compound; space group; case; functional; remark; result; expt.
rock-salt PbSe; Fm-3m; -; PET-OMat-S (machine-learned potential); -; "modulus of rigidity (Hill average) 22.47 GPa; VRH Young's modulus 57.32 GPa; elastic constant C11 105.9 GPa; elastic constant C12 10.79 GPa; elastic constant C44 12.88 GPa; ν_VRH 0.275"; shear modulus = 26.2 GPa (isotropic average of measured elastic constants), Young's modulus = 65.2 GPa (300 K, from measured sound speeds, ultrasonic pulse-echo), C11 = 123.7 GPa (rock salt, 298 K), C12 = 19.8 GPa (rock salt, 195.8 K), C44 = 16 GPa (cubic), Poisson's ratio = 0.29 (rock salt, ultrasonic sound velocity)
Nb4S5Se3; P3m1; +3% isotropic strain within the (0001) plane; r2SCAN+D3(BJ); -; calculated E_g 0.00 eV; -
SmOs3Pb2; P6/mmm; at 3 GPa; r2SCAN meta-GGA; -; calculated E_g 0.00 eV; -
TiSnS4; -; 2D sheet, strained +1.5% along both in-plane axes; DFT (PBE); -; IP 6.54 eV; -
IrAl3; R-3m; [1-100] axis strained uniaxially by -0.8%; DFT (PBEsol); -; mean atomic volume 15.0 Å^3/atom; -
TiO2; P3121; -; rigid-ion Morse (force field); -; mean atomic volume 19.2 Å^3/atom; TiO2 (P42/mnm): volume = 10.41 Å³/atom (diffraction)
PbSnO2; -; sheet, +1.5% uniaxial strain along a shortest lattice vector, other dimensions held; DFT (PBEsol); doubtful; electron affinity χ 3.20 eV; -
Fe2Mn3Ni3; P-4m2; on the lattice of Fe2Pt3Ni3; DFT (PBE); -; "average nearest-neighbor distance ⟨d_NN⟩ 2.614 Å; mean Mn-site bond distance (CN = 12) 2.662 Å"; -
NbFeSb; F-43m; +4.5% shear strain between [001] and [110]; r2SCAN meta-GGA; without LO-TO splitting; highest-frequency Γ mode without LO–TO splitting 277 cm^-1; -
CaZnSeTe; P3m1; -; LDA+SOC; doubtful; hole effective mass (harmonic mean over directions) 0.194 m0; -
Ba2TiZrO6; P4mm; -; rigid-ion Morse (force field); doubtful; mean atomic volume 13.8 Å^3/atom; -
cubic K3Sb; Fm-3m; -; PET-OMAD-S (machine-learned potential); -; mean atomic volume 36.8 Å^3/atom; volume = 38.29 Å³/atom (diffraction)
InSc2BN4; Cm; +1.5% isotropic strain within the (010) plane; DFT (PBEsol); -; "longest Sc–neighbour distance in the first coordination sphere 2.354 Å; ε_⊥ (normal to the (010) plane) -1.689 %"; -
InGaSbAs; R3m; -; DFT-LDA; -; electronic density of states near the Fermi level (within about 0.2 eV) 0.103 states/eV per atom; -
BaSrW2O6; Fm-3m; -; r2SCAN+rVV10; -; electronic density of states near the Fermi level (within about 0.2 eV) 0.311 states/eV per atom; -
Hg2CrO4; I4/mmm; -; DFT (PBE); -; "lattice constant a 3.566 Å; lattice constant c 14.41 Å; density 9.373 g/cm^3; average nearest-neighbor distance ⟨d_NN⟩ 2.076 Å"; -